DFT results

Calculations on Cu3N (Pm-3m) with BLYP (remark: without LO-TO splitting) yield a highest Γ-point phonon frequency of 575 cm⁻¹. Experimentally, Cu3N (cubic anti-ReO3, Pm-3m) has a highest zone-centre phonon of 629.1 cm⁻¹ (film, FTIR reflectivity and transmissivity). Calculations on chalcopyrite CdSnAs$_{2}$ (I$\bar{4}$2d) with vdW-DF-cx yield an a-axis lattice constant of 6.122 angstrom and a unit-cell edge length c of 12.006 angstrom. In the lab, CdSnAs2 (I-42d) shows a = 6.093 Å. Calculations on BaTe4O9 (C2/c) with B3LYP yield a high-frequency relative permittivity of 3.66. With BEEF-vdW, we obtain for weissbergite (TlSbS2) (P-1) an E$_{f}$ of -0.39 eV per atom. With r²SCANh, we obtain for CsSbSe$_{2}$ (P2$_{1}$/c) a computed E$_{g}$ of 2.10 eV. Calculations on Ag$_{2}$GeS$_{3}$ (Cmc2$_{1}$) (on the r2SCAN structure) with r²SCAN with independent particles and HSE06's gap, where absorption reaches 1 per μm (remark: by direct transitions alone, 0.19 eV above the indirect gap) yield a computed optical gap E$_{opt}$ of 1.82 eV. In the lab, it shows a band gap of 2.04 eV (powder, UV-vis diffuse reflectance). With SCAN, we obtain for CsSCN (Pnma) an elastic modulus C$_{33}$ of 29.8 GPa, an elastic modulus C$_{44}$ of 2.4 GPa and an elastic modulus C$_{66}$ of 3.2 GPa. Calculations on MnGeAs$_{2}$ (I$\bar{4}$2d) with AM05 yield a spin moment of manganese of 3.60 μB. With G0W0@r²SCAN, we obtain for rocksalt YN (on the r2SCAN structure) a computed minimum direct energy gap of 1.61 eV. In experiments on it, the smallest direct gap is 1.45 eV (powder, optical absorption edge). With optB86b-vdW, we obtain for EuIrGe$_{3}$ (I4mm) an a-axis lattice constant of 4.429 angstrom and a unit-cell edge length c of 10.034 angstrom. Measurements on it find a = 4.43, c = 10.041 Å (tetragonal BaNiSn3-type, powder XRD). With revTPSS, we obtain for rock-salt NaBr (Fm-3m) a longitudinal sound speed of 3.35 km s⁻¹, a shear sound velocity of 1.95 km s⁻¹ and a Debye characteristic temperature of 214 K. In experiments on it, the longitudinal speed of sound is 3.284 km/s (298 K), the transverse speed of sound is 1.928 km/s (rock salt, 298 K, Hill average of single-crystal elastic constants, ultrasonic pulse) and the Debye temperature is 225 K (measured at about half the Debye temperature). Calculations on η-TiNi$_{3}$ (P6$_{3}$/mmc) with revTPSS yield an elastic modulus C$_{33}$ of 424 GPa, an elastic modulus C$_{44}$ of 99.0 GPa and an elastic modulus C$_{66}$ of 118 GPa. Calculations on wurtzite ZnS (P6$_{3}$mc) with B3LYP (remark: of the electrons alone, at long wavelengths) yield a refractive index (RI) of 2.27 and a birefringence magnitude of 0.0209. In experiments on ZnS (phase not stated), the refractive index is 2.356 (298 K). In experiments on ZnS (wurtzite, P63mc), the size of the birefringence is 0.004 (single crystal, at 1400 nm). With LDA, we obtain for α-CuInSe$_{2}$ a longitudinal sound speed of 4.13 km s⁻¹, a shear sound velocity of 2.02 km s⁻¹ and a Debye characteristic temperature of 234 K. When it is measured, the longitudinal speed of sound is 4.143 km/s (polycrystal, 295 K, ultrasonic pulse-echo), the transverse speed of sound is 2.1 km/s (diamond-like, literature experiment) and the Debye temperature is 218 K (chalcopyrite). With HSE06, we obtain for rock-salt AgBr (Fm-3m) (on the r2SCAN structure) (remark: on the structure from r²SCAN, of the electrons alone, at long wavelengths) a refractive index (RI) of 2.21 and a birefringence magnitude of 0.000. When it is measured, the refractive index is 2.2 (infrared). Calculations on wulfenite (PbMoO4) (I41/a) with GGA-PBE yield an E$_{f}$ of -1.84 eV per atom. As measured, PbMoO4 (I41/a) has a formation enthalpy of -1051.9 kJ/mol, or -1.817 eV/atom (wulfenite, 298.15 K).